Simulation summary

SnThK2SeS3 in Pm, monoclinic
functional: r2SCAN+D3(BJ)-ATM
remark: doubtful
directionally averaged hole effective mass (harmonic mean): 0.610 m0

Mg4CuGa in I422, +3% biaxial strain in the (100) plane, other dimensions held
functional: r2SCAN+SOC
N(E) within ~0.2 eV of EF: 0.344 states/eV per atom
ΔE vs. the undeformed cell: 11.66 meV/atom
mean in-plane normal stress in the tension-positive convention: 3.132 GPa

ScZr3N4 in Cmmm
functional: GGA-PBEsol
lowest zone-center optical phonon frequency (negative if imaginary): 169.3 cm⁻¹
λ: 0.556
electron mean free path at room temperature: 7.026 nm

Sn3SiGe4 in Pmm2, orthorhombic, at 3 GPa
functional: GGA-PBEsol
N(E) within ~0.2 eV of EF: 0.072 states/eV per atom

NaLaIn2Cl6 in R3
functional: PET-MAD-S 1.6 (machine-learned potential)
GH: 6.44 GPa
Young's modulus (Voigt–Reuss–Hill average): 16.84 GPa
elastic stiffness constant C11: 25.12 GPa
elastic stiffness constant C12: 14.42 GPa
elastic stiffness constant C13: 9.31 GPa
elastic stiffness constant C33: 18.21 GPa

ZrHfB2 in P4/mmm, tetragonal, on the lattice of HfZrC2
functional: optB88-vdW
N(E) within ~0.2 eV of EF: 0.511 states/eV per atom
average vF: 6.896 10⁵ m/s

A15 Fe, -1.2% biaxial strain in the (001) plane
functional: MEAM (force field)
ΔE vs. the undeformed cell: 3.942 meV/atom
mean in-plane normal stress in the tension-positive convention: -4.505 GPa

Al4InN5 in Imm2, orthorhombic, -3% biaxial strain in the (001) plane, other dimensions held
functional: r²SCAN
mean nearest-neighbor separation: 1.871 Å
smallest first-neighbour distance of aluminum: 1.837 Å
maximum first-shell bond length around aluminum: 1.882 Å

Zn2SbBr in I-42d
functional: r2SCAN+rVV10
theoretical minimum direct band gap: 1.474 eV

CdBa2C3N6 in C2/m, monoclinic
functional: r²SCAN
remark: doubtful
directionally averaged hole effective mass (harmonic mean): 1.184 m0

IrPtSi in F-43m, cubic
functional: LAK
mean atomic volume: 15.3 Å3/atom

NiCN2 in P-6m2
functional: optPBE-vdW
mean atomic volume: 10.0 Å3/atom
experiment: NiCN2 (P63/mmc): volume 9.98 Å³/atom (293 K, diffraction)